DFT results

At the LDA level, the GeN2OSi (001) surface in P21, #4 (19.2 Å thick) shows an EA of 4.01 eV.

According to HSEsol, the black orthorhombic CsI3Pb (010) surface (4.9 Å thick) has a theoretical band gap Eg of 3.81 eV.

According to PBE, the (001) surface of orthorhombic TiNiSi in Pnma (14.1 Å film) has a vacuum work function of 3.87 eV.

According to LDA, Al5AsIn2P3Sb3 in Cm, #8 (remark: doubtful: it includes the strain energy of another functional's geometry) has a formation energy of -0.31 eV/atom.

According to PBEsol, AgBi2S3Br in P21/m has a lowest Γ-point phonon frequency excluding acoustic modes (imaginary reported as negative) of 26.73 cm⁻¹.

According to LDA, the (11-20) surface of Zn2STe in P3m1 (4.0 Å film) has an EA of 2.95 eV.

According to PBEsol, O8Si3Sn in P2, #3 has a me* of 0.36 m₀.

At the PBE level, CHfNTi in P4/mmm, #123 shows an average volume per atom of 11.2 Å³ per atom.

According to HSE06@PBE, a two-dimensional structure of OPb in Pmn21, #31 (3 monolayers) has a theoretical band gap Eg of 2.78 eV. In experiments on bulk OPb (α, P4/nmm), the band gap is 1.96 eV (direct).

According to PET-OMAD-S (machine-learned potential), the point defect V_C^× (site 1 of 2) in CGe3 in P3m1, #156 (32-atom supercell, C-rich conditions) has a formation enthalpy of 0.23 eV.

At the HSE06@PBE level, the point defect V_O^× (site 1 of 3) in GeO8Sn3 in Cmmm, #65 (24 atoms per supercell) shows a theoretical widest DOS gap near the Fermi level EF of 1.752 eV and a theoretical HOMO-LUMO gap of 1.752 eV.

According to optB86b-vdW, CoMn in Pm-3m, #221 has a net magnetic moment μ of 2.00 μB/atom.

At the rev-vdW-DF2 level, the point defect In_Pt (site 3 of 3) in Pt4SSe7 in Pm, #6 (1 out of 8) shows a ΔE_sub of 0.00 eV.

According to PBE, the 3C-CSi (110) surface (d_slab = 13.9 Å, hydrogen termination) has an EA of 3.38 eV.

At the PBE0@PBE level, the point defect As_P^× in As2Ga3P in I-4m2, #119 (30 atoms per supercell) shows a theoretical widest DOS gap near the Fermi level EF of 2.298 eV and a theoretical HOMO-LUMO gap of 2.298 eV.

At the PET-MAD-S 1.6 (machine-learned potential) level, Mo4NbS12Zr in Cm, #8 (remark: doubtful: it includes the strain energy of another functional's geometry) shows an energy relative to the composition-weighted average of NbMo2S6 and ZrMo2S6 in their Cm forms of -0.092 meV per atom.

At the rSCAN level, a two-dimensional structure of ε-InSe (2 monolayers) shows an EA of 4.51 eV. In the lab, InSe (layered, R3m) shows an electron affinity of 4.45 eV (few layers).

According to r²SCAN+D3(BJ), a two-dimensional structure of MoNbReS6 in Cm, #8 (3 monolayers) has an average nearest-neighbour interatomic distance of 2.398 Å, an out-of-plane distance between the outermost atoms of 15.54 Å and a mean interlayer d-spacing of 6.180 Å.

According to PBEsol, the AlGa2Ta (100) surface in I-4m2, #119 (7.6 Å thick) has a near-Fermi-level density of states (DOS, window half-width ≈ 0.2 eV) of 0.494 states/eV per atom.

According to HSE06@PBE, the AlBN2 (11-20) surface in P3m1, #156 (4.3 Å thick) has a theoretical band gap Eg of 3.19 eV.

At the MEAM (force field) level, the (110) surface of TiCo in Pm-3m (8.3 Å film) shows a surface energy γ of 2.69 J m⁻².

At the PBEsol level, the (001) surface of CoFe in Imma (11.9 Å film) shows a near-Fermi-level density of states (DOS, window half-width ≈ 0.2 eV) of 0.776 states/eV per atom, a spin polarization ratio near the Fermi energy of -56.22 % and a maximum spin magnetic moment on a single atom of 2.813 μB.

At the PBEsol level, the point defect Pt_Co in fluorite-type CoSi2 in Fm-3m, #225 (1 out of 8) shows a lattice parameter along the a axis of 5.364 Å, a ⟨dNN⟩ (dopant site, 8-fold coordination) of 2.451 Å and a relative change in volume per atom of 2.948 %.

According to PET-OMAD-S (machine-learned potential), the (001) surface of rutile SnO2 in P42/mnm (4.8 Å film) has a surface energy γ of 2.13 J m⁻².

At the PBEsol level, the point defect Mo_In in AlInO3 in R32, #155 (1 out of 8) shows a lattice parameter along the a axis of 5.183 Å, a c lattice constant of 13.57 Å, a ⟨dNN⟩ (dopant site, 6-fold coordination) of 2.118 Å and a relative change in volume per atom of -0.632 %.

At the LDA level, the Fe2GeSi (100) surface in P21, #4 (4.6 Å thick) shows a vacuum work function of 4.64 eV.

At the PBEsol level, P substituting for O (site 2 of 4) in LaYNb2O8 in C2 (6.25% P) shows a lattice parameter along the a axis of 7.243 Å, a b-axis lattice constant of 11.25 Å, a c lattice constant of 5.242 Å, an average nearest-neighbor distance at the doped site of 2.296 Å and a relative change in volume per atom of 4.904 %.

At the PBEsol level, the point defect H_i^× in Se in P3121, #152 (27 atoms per supercell) shows a maximum atomic displacement in the host lattice of 0.385 Å.

At the LDA level, the AsGaInN (11-20) surface in R3m, #160 (7.1 Å thick) shows a surface energy γ of 0.08 J m⁻².

At the r2SCAN level, the Al5CoNi4 (110) surface in P4/mmm, #123 (8.0 Å thick) (remark: doubtful: it includes the strain energy of another functional's geometry) shows a surface energy γ of 1.90 J m⁻².

According to r2SCAN, Si2CGe in P-4m2 has a near-Fermi-level density of states (DOS, window half-width ≈ 0.4 eV) of 0.150 states/eV per atom.

According to HSE06@PBE, GaLaO4Sr in Imm2, #44 (ε_biaxial = -1.5%, strain plane (100)) has a theoretical widest DOS gap near the Fermi level EF of 5.230 eV and a theoretical HOMO-LUMO gap of 5.230 eV.